Simulation summary

ordered Cd₀.₂₅Zn₀.₇₅O [Pm], biaxially strained by -1.5% in the (001) plane | DFT (PBE) | lattice parameter a 5.370 Å | b lattice parameter 3.305 Å | unit-cell parameter c 5.989 Å | volumetric mass density 5.820 g/cm³ | mean distance to the closest neighbouring atom 2.013 Å | minimum distance from Cd to its nearest neighbors 2.180 Å
Rb₂NaCo₃F₁₂ [C2/m] | r2SCAN meta-GGA | calculated gap between occupied and unoccupied bands at the sampled k-points (may overestimate the band gap, reported as 0 below 0.1 eV) 1.16 eV
A-type yttrium(III) oxide, under biaxial strain of +2% in the (10-10) plane, other dimensions fixed | HSE06@PBE | calculated minimum direct band gap 6.057 eV [lab value: unstrained Y2O3 (cubic, Ia-3): band gap 5.6 eV]
TiSeS [P-3m1] | DFT-LDA | density of states N(E) averaged over approximately E_F ± 0.2 eV 0.282 states/eV per atom
tetragonal pentatantalum trisilicide, biaxially strained by +0.8% in the (001) plane | r2SCAN meta-GGA | volume 16.0 Å³ per atom [lab value: unstrained Ta5Si3 (I4/mcm): volume 15.76 Å³/atom (diffraction)]
YSc₂In₂N₅ [R3m] | RPBE (remark: doubtful: it includes the strain energy of another functional's geometry) | E_form -0.78 eV per atom
Bi₄Sb₂Te₉, nanosheet | PBE+D3 | calculated E_gap 0.83 eV
ordered ZrNCl₀.₅Br₀.₅, nanosheet | DFT-LDA (remark: doubtful) | E_vac − E_VBM 6.30 eV
HfTi2W3N6 [P3m1] | RPBE | density of states N(E) averaged over approximately E_F ± 0.4 eV 0.394 states/eV per atom
HgZrNSb [P3m1], with the lattice vectors of HgTiNSb | DFT (PBE) | mean distance to the closest neighbouring atom 2.272 Å | Zr-site bond distance averaged over the first neighbor shell 1.897 Å
ordered Sn₀.₅Ge₀.₂₅Si₀.₂₅ [Cm] | WC | density of states N(E) averaged over approximately E_F ± 0.2 eV 0.371 states/eV per atom | avg. Fermi velocity v_F 9.308 10⁵ m/s
elemental lead [Im-3m] | LDA (VWN) | density of states N(E) averaged over approximately E_F ± 0.2 eV 0.609 states/eV per atom | avg. Fermi velocity v_F 12.65 10⁵ m/s
sodium hexafluoroindate [Fm-3m] | DFT (PBEsol) | volume 15.1 Å³ per atom
CsPbCl3 [Amm2] | PBE0 | calculated minimum direct band gap 3.652 eV
layered hexagonal aluminium nitride [P6₃/mmc] | PET-MAD-S 1.6 (machine-learned potential) | volume 9.8 Å³ per atom [lab value: AlN (P63mc): volume 10.43 Å³/atom (diffraction)]
CoPd [C2/m], biaxially strained by +1% in the (100) plane | vdW-DF-cx | net magnetic moment μ 1.09 μB/atom [lab value: unstrained CoPd (alloy, Fm-3m): saturation moment per atom 1.165 μB (magnetic induction)]